Calculated properties

Q: What does DFT (PBEsol) give for LuGaO3 [Cm]?
A: The formation energy is -2.58 eV/atom.

Task: estimate the DFT (PBE) result for Cd4HgS2Te3 [Cm] (+2% biaxial strain in the (100) plane, other dimensions held).
Answer: mean distance to the nearest neighbour 2.691 Å, shortest distance from Hg to its first shell of neighbours 2.723 Å and longest distance from Hg to its first shell of neighbours 2.907 Å

Task: estimate the GW (G0W0 from LDA) result for WMoS3Te [P3m1] (-1.5% biaxial strain in the (0001) plane).
Answer: calculated band gap 1.04 eV

Task: estimate the DFT (PBEsol) result for rock salt CsCl [Fm-3m] (+2% biaxial strain in the (001) plane).
Answer: lowest optical phonon at the zone centre (negative if imaginary) 81.85 cm⁻¹, mean electronic relative permittivity 2.452, long-wavelength refractive index (mean over directions) 1.566 and birefringence (extraordinary less ordinary index) 0.012
In experiments on unstrained CsCl (B1, Fm-3m), the refractive index is 1.534 (at 589 nm, high-temperature form). In experiments on unstrained CsCl (Pm-3m), the electronic permittivity is 2.6.

Task: estimate the rSCAN result for La2ScAlO6 [I4/m] (+1.5% biaxial strain in the (100) plane).
Answer: calculated band gap 3.81 eV

Q: What does GFN1-xTB (tight binding) give for InB5N3As3 [Cm]?
A: The bulk modulus is 126 GPa.

Q: What does r2SCAN meta-GGA give for MnFe2Ni3 [C2/m] (-1.5% biaxial strain in the (100) plane, other dimensions held)?
A: The magnetic moment is 1.80 μB/atom.

Task: estimate the DFT (PBEsol) result for Li2TaNbO6 [R3] (R3 order with 23% unlike pairs).
Answer: density 5.475 g/cm³, mean distance to the nearest neighbour 1.868 Å, lattice constant a 5.232 Å and lattice constant c 29.45 Å

Task: estimate the WC result for Mn3Co3Sn2 [P-4m2] (-1.6% biaxial strain in the (001) plane).
Answer: density of states within about 0.2 eV of the Fermi level 1.191 states/eV per atom, spin polarisation near the Fermi level -38.88 % and largest spin moment on one atom 2.898 μB

Task: estimate the r2SCAN+D3(BJ) result for alpha-AuO2F6 (+1.5% biaxial strain in the (001) plane).
Answer: longest distance from F to its first shell of neighbours 1.920 Å and strain normal to the (001) plane -1.399 %

Q: What does MACE-MPA-0 (machine-learned potential) give for SnGeSi3 [R3m] (+2% biaxial strain in the (0001) plane, other dimensions held)?
A: The energy relative to the unstrained cell is 9.446 meV/atom and the mean in-plane stress, positive in tension is 3.046 GPa.

Task: estimate the SevenNet-l3i5 (machine-learned potential) result for SnSiC2 [P6_3mc] (+0.75% uniaxial strain along [11-20]).
Answer: volume 13.3 Å³/atom

Q: What does DFT (PBE) give for SnC6 [P6/mmm]?
A: The density is 2.627 g/cm³, the mean distance to the nearest neighbour is 1.801 Å, the lattice constant a is 4.247 Å, the lattice constant c is 7.720 Å and the mean distance from the Sn site to its 30 nearest neighbours is 4.409 Å.

Q: What does DFT (PBEsol) give for TlGaAs2 [P4/mmm] (on the lattice of TlInAs2)?
A: The mean distance to the nearest neighbour is 2.794 Å and the mean distance from the Ga site to its 8 nearest neighbours is 2.929 Å.

Q: What does DFT (PBEsol) give for c-BAs?
A: The volume is 13.6 Å³/atom.
In experiments on it, the volume is 13.63 Å³/atom (diffraction).

Task: estimate the DFT (PBE) result for Mg10TlIn [C2].
Answer: density of states within about 0.4 eV of the Fermi level 0.404 states/eV per atom